Simulation summary

- B1 indium(III) nitride, ε = +1.6% along [001], all other strain components zero: MACE-MPA-0 (machine-learned potential) (remark: without LO-TO splitting) highest-frequency Γ mode without LO–TO splitting 213 cm⁻¹ [expt.: InN (F-43m): highest zone-centre phonon 457 cm⁻¹ (film, Raman scattering)]